B1 magnesium oxide; HSE06@PBE; calculated min. direct gap: 6.890 eV [experimental value: band gap = 7.6 eV]
ordered Cd$_{0.5}$Zn$_{0.5}$Cl$_2$ in P2/m, #10; GW (G0W0@PBE); calculated min. direct gap: 5.649 eV
ordered In$_{1.5}$Al$_{0.5}$O$_3$ in R3, #146, uniaxial strain ε = -2.4% along [0001]; HSE06@PBE; calculated min. direct gap: 3.266 eV
B$_2$AlAs$_3$ in P3m1, #156; SCAN (remark: doubtful: the gap is so narrow that the bands may be crossed or inverted); calculated min. direct gap: 0.333 eV
ordered MgSn$_{0.5}$Si$_{0.5}$O$_3$ in Cm, #8; PBEsol+D3(BJ); calculated min. direct gap: 2.366 eV
Mg$_6$SeTe$_5$ in Cmmm, #65; HSE06; calculated min. direct gap: 1.254 eV
GaB$_3$N$_2$P$_2$ in Imm2, #44; PBE0; calculated min. direct gap: 3.319 eV
ordered Sn$_{0.5}$GeSi$_{1.5}$N$_4$ in Pm, #6; PBEsol; calculated min. direct gap: 2.416 eV
KLaSn$_2$O$_6$ in P4/mmm, #123, sheared by +2.25% between the [110] and [001] axes; PBE+D3(BJ); calculated min. direct gap: 1.858 eV
ScNbO$_4$ (scandium niobate) in P$\bar{4}$m2, #115, external pressure of 2 GPa; GW (G0W0@PBE); calculated min. direct gap: 3.242 eV [experimental value: ScNbO4 (monoclinic wolframite-type, P2/c) at ambient pressure: band gap = 4.8 eV (powder, UV-vis diffuse reflectance)]
PbCdS$_2$ in R3m, #160; HSE06@PBE; calculated min. direct gap: 2.427 eV
BeZnSeTe in P3m1, #156, (0001) biaxial strain, ε = -3%; RPBE; calculated min. direct gap: 1.176 eV
ceria (CeO$_2$) in Fm$\bar{3}$m, #225, (111) biaxial strain, ε = -1%; r2SCAN0; calculated min. direct gap: 4.808 eV [experimental value: unstrained CeO2 (fluorite, Fm-3m): smallest direct gap = 3.37 eV (powder, diffuse reflectance)]
K$_2$AgAlCl$_6$ in Fm$\bar{3}$m, #225, (001)-plane biaxial strain: +1.6%, cell clamped out of plane; HSE06; calculated min. direct gap: 3.642 eV
wurtzite aluminum antimonide in P6$_3$mc, #186, (11$\bar{2}$0)-plane biaxial strain: +2.4%, cell clamped out of plane; PBE; calculated min. direct gap: 0.774 eV [experimental value: unstrained AlSb (zincblende, F-43m): smallest direct gap = 2.32 eV (77 K, optical)]
GeSc$_2$Se$_2$Te$_2$ in Imm2, #44; PW91; calculated min. direct gap: 0.533 eV
YGa$_5$N$_6$ in P$\bar{3}$m1, #164, in the YSc$_5$N$_6$ lattice; revTPSS (remark: doubtful: the gap is so narrow that the bands may be crossed or inverted); calculated min. direct gap: 0.357 eV
YScAl$_2$O$_6$ in P2$_1$/c, #14, external pressure of 2.5 GPa; PBEsol; calculated min. direct gap: 3.311 eV
ordered Ba$_{0.5}$Sr$_{0.5}$WO$_4$ in I$\bar{4}$, #82, (001) biaxial strain, ε = +0.75%; WC; calculated min. direct gap: 4.467 eV
LaYGa$_2$O$_6$ in R32, #155, external pressure of 10 GPa; PBE; calculated min. direct gap: 4.104 eV
Na$_2$La$_2$Ti$_3$O$_{10}$ in I4/mmm, #139, external pressure of 8 GPa; HSE06; calculated min. direct gap: 3.707 eV [experimental value: Na2La2Ti3O10 (I4/mmm) at ambient pressure: band gap = 3.5 eV (powder)]
ordered ZnS$_{0.2}$Se$_{0.4}$Te$_{0.4}$ in Imm2, #44; r2SCAN; calculated min. direct gap: 1.550 eV
Rb$_2$Te (rubidium telluride) in Fm$\bar{3}$m, #225, in the K$_2$Te lattice; r2SCAN; calculated min. direct gap: 2.855 eV
GeSiO4 in Cmmm; HSE06; calculated min. direct gap: 4.781 eV
PbV$_2$O$_6$ (lead metavanadate) in C2/m, #12; LDA; calculated min. direct gap: 2.061 eV [experimental value: PbV2O6 (Pnma): band gap = 2.6 eV]
Al$_6$P$_5$As in P3m1, #156, (0001) biaxial strain, ε = +2%; GW (G0W0@PBE); calculated min. direct gap: 2.937 eV
ordered Hf$_{0.25}$Zr$_{0.75}$S$_2$ in P$\bar{4}$3m, #215; r2SCAN; calculated min. direct gap: 1.282 eV
Mo4Se3Te5 in Pm; HSE06@PBE; calculated min. direct gap: 1.226 eV
ordered AlSe$_{0.5}$S$_{0.5}$, sheet, in the Ga$_2$SeS lattice; HSE06@PBE; calculated min. direct gap: 3.475 eV
SrAl$_2$ZrO$_6$ in Imm2, #44, (001) biaxial strain, ε = -0.8%; PBE; calculated min. direct gap: 3.475 eV
Ga$_2$Al$_5$BN$_8$ in P3m1, #156; HSE06@PBE; calculated min. direct gap: 4.295 eV
Ca$_3$P$_4$ in Fdd2, #43; HSE06@PBE; calculated min. direct gap: 1.797 eV